Calculated properties

As$_{2}$Se$_{3}$, 2D form by r2SCAN (remark: doubtful: it includes the strain energy of another functional's geometry) → ΔE$_{f}$ 0.0 eV/atom
Li$_{4}$AuInGe$_{2}$ (R$\bar{3}$m) by revPBE (remark: doubtful: it includes the strain energy of another functional's geometry) → ΔE$_{f}$ -0.3 eV/atom
PbLaScO4 (I4mm), +3% uniaxial strain along [001] by PBEsol → hole eff. mass (directional harmonic avg.) 0.690 mₑ, strain-induced change in total energy 1.666 meV atom⁻¹, uniaxial stress σ (positive in tension) 1.285 GPa
ordered Sc$_{0.5}$In$_{0.5}$N (Fd$\bar{3}$m) by PBEsol → longitudinal wave speed c$_{L}$ in a polycrystal 7.219 km s⁻¹, polycrystalline transverse sound velocity 4.088 km s⁻¹, θ$_{D}$^el 593.5 K
ordered Sn$_{0.25}$Ge$_{0.75}$I$_{2}$ (P$\bar{6}$m2) by HSE06@PBE → calculated lowest direct bandgap 2.607 eV
elpasolite Cs$_{2}$LiYCl$_{6}$ (Fm$\bar{3}$m), uniaxial [110] strain of +2% by r2SCAN → atomic volume 29 A^3/atom [measured: unstrained Cs2LiYCl6 (Fm-3m): volume 28.82 Å³/atom (diffraction)]
HfTiVN$_{3}$ (P$\bar{3}$m1), P$\bar{3}$m1 site ordering, fraction of unlike pairs = 0% by PBE (remark: doubtful: it includes the strain energy of another functional's geometry) → relative energy vs. P3m1 ordering 5.995 meV atom⁻¹
GeS (P63/mmc) by rVV10 → ΔE$_{f}$ -0.3 eV/atom [measured: GeS (orthorhombic, Pnma): formation enthalpy -69 kJ/mol, or -0.358 eV/atom]
Mo3Fe3GaGe (Pm), on the lattice of Mo3Fe3SnGe by PBEsol → density of states within about 0.2 eV of the Fermi energy 0.684 states/eV per atom, degree of spin polarisation around E$_{F}$ -3.13 %, maximum local spin moment 2.348 μB
Hf$_{3}$ZrS$_{6}$Se$_{2}$ (Cm) by MACE-MPA-0+D3(BJ) (machine-learned potential) → ΔE$_{f}$ -1.6 eV/atom
layered hexagonal ScN, uniaxial [0001] strain of -2% by PBEsol → atomic volume 13 A^3/atom [measured: unstrained ScN (Fm-3m): volume 11.46 Å³/atom (diffraction)]
rutile TiO$_{2}$ by PBEsol → atomic volume 10 A^3/atom [measured: volume 10.39 Å³/atom (300 K, diffraction)]
ordered W$_{0.375}$Mo$_{0.625}$N (P$\bar{3}$m1), pressure: 3 GPa by PBEsol → calculated VBM–CBM gap 0.0 eV
LaNbSe4 (I41/a), -2% biaxial strain in the (001) plane by PBE → a 6.612 Å, unit cell dimension c 15.64 Å, density ρ 5.320 g/cm³, average distance from each atom to its closest neighbor 2.526 Å, shortest Nb–neighbor distance in the first coordination shell 2.418 Å, d$_{max}$ from Nb to its first coordination shell 2.418 Å
Co$_{3}$NiGeSi$_{3}$ (Pm) by SevenNet-l3i5 (machine-learned potential) (remark: doubtful: it relaxed to a cell whose proportions differ from the given one's by over 8%; without LO-TO splitting) → highest optical phonon frequency at Γ 408 cm^-1
2H-Si$_{0.5}$Ge$_{0.5}$, under biaxial strain of +2.4% in the (0001) plane by PBEsol (remark: without LO-TO splitting) → highest optical phonon frequency at Γ 393 cm^-1 [measured: Si0.5Ge0.5 (diamond-type random alloy, Fd-3m): highest zone-centre phonon 490 cm⁻¹ (film, 300 K, Raman scattering)]
rutile IrO$_{2}$, uniaxial [001] strain of -4.5%, laterally clamped by PET-OMat-S (machine-learned potential) → strain-induced change in total energy 40.76 meV atom⁻¹, uniaxial stress σ (positive in tension) -27.49 GPa
SnGeN2 (Ima2), -3% biaxial strain in the (010) plane by PBE → a 5.537 Å, cell parameter along the b axis 7.958 Å, unit cell dimension c 4.999 Å, density ρ 6.614 g/cm³, average distance from each atom to its closest neighbor 1.951 Å, shortest N–neighbor distance in the first coordination shell 1.826 Å
Hf$_{5}$ZrN$_{6}$ (P$\bar{6}$m2), pressure: 4 GPa by r2SCAN → a 3.127 Å, unit cell dimension c 16.21 Å, density ρ 12.91 g/cm³, average distance from each atom to its closest neighbor 2.250 Å, shortest Hf–neighbor distance in the first coordination shell 2.242 Å, d$_{max}$ from Hf to its first coordination shell 2.255 Å
Ba3ZrTi2O9 (P4mm), at 5 GPa by PBEsol → electron band mass 0.62 mₑ
TaNbN2 (P-6m2), P-6m2 order with 25% unlike pairs by WC (remark: doubtful: it includes the strain energy of another functional's geometry) → relative energy vs. the P$\bar{3}$m1 ordering with 25% heteroatomic pairs 0.289 meV atom⁻¹
MoCrC2Se2 (P2/m) by SevenNet-0 (machine-learned potential) → bulk modulus K 104 GPa
EuW4Si2 (Pnnm) by PBE+U → a 7.234 Å, cell parameter along the b axis 16.53 Å, unit cell dimension c 4.411 Å
SnGeSi2O8 (Pmmm) by PBE0@PBE → calculated VBM–CBM gap 4.8 eV